Computed values

When a freestanding sheet of GaTe (gallium telluride) (uniaxially strained in-plane by +2%, normal to a shortest lattice vector) is calculated with PBEsol, the valence band maximum below the vacuum level is 5.32 eV.
We ran PET-MAD-S 1.6 (machine-learned potential) on rocksalt lead selenide (biaxial ε$_{∥}$ = -1%, (001) plane) and found that its volume is 29.1 Å³ per atom. In experiments on unstrained PbSe (Fm-3m), the volume is 28.71 Å³/atom (diffraction).
When LuAl2BO6 (R32) is calculated with MACE-MPA-0 (machine-learned potential), the frequency of the lowest Γ-point optical mode (negative values denote imaginary frequencies) is -138.2 cm-1.
We ran PBE on S$_{8}$Sn$_{2}$TiZr (No. 10) and found that its density of states within about 0.4 eV of the Fermi energy is 0.148 states/eV per atom.
We ran MACE-MPA-0 (machine-learned potential) on BInN$_{2}$ (No. 187) (remark: doubtful: it includes the strain energy of another functional's geometry) and found that its formation energy is 1.23 eV atom⁻¹.
When Mo$_{2}$S$_{5}$Se$_{3}$W$_{2}$ (No. 156) (biaxial ε$_{∥}$ = +1.5%, (0001) plane) is calculated with GFN1-xTB (tight binding) (remark: doubtful: it relaxed to a cell whose proportions differ from the given one's by over 8%), the volume is 18.4 Å³ per atom.
When Cd$_{2}$SSe (No. 160) (biaxial ε$_{∥}$ = +1%, (0001) plane) is calculated with SevenNet-l3i5 (machine-learned potential), the energy relative to the unstrained structure is 1.400 meV/atom and the average in-plane stress (tensile positive) is 0.797 GPa.
We ran r²SCAN+D3(BJ) on Sn3MoS8 (P-6m2) and found that its density ρ is 4.591 g/cm3, its mean nearest-neighbor separation is 2.551 Å, its cell length a is 3.474 Å, its c lattice constant is 24.53 Å and its mean distance between the tin site and the 6 closest atoms is 2.572 Å.
We ran PBEsol on Co$_{6}$Ge$_{3}$Si$_{3}$Zr (No. 187) (biaxial ε$_{∥}$ = +1.6%, (0001) plane) and found that its volume is 12.6 Å³ per atom.
We ran r²SCAN+rVV10 on GePd$_{2}$Pt$_{2}$Si (No. 8) and found that its density of states within about 0.4 eV of the Fermi energy is 0.314 states/eV per atom.
When CaCdISb (No. 25) (external pressure of 1 GPa) is calculated with HSE06@PBE, the calculated lowest direct bandgap is 1.944 eV.
When CaCdH$_{2}$Sn (No. 156) is calculated with MACE-MPA-0 (machine-learned potential), the volume is 18.0 Å³ per atom.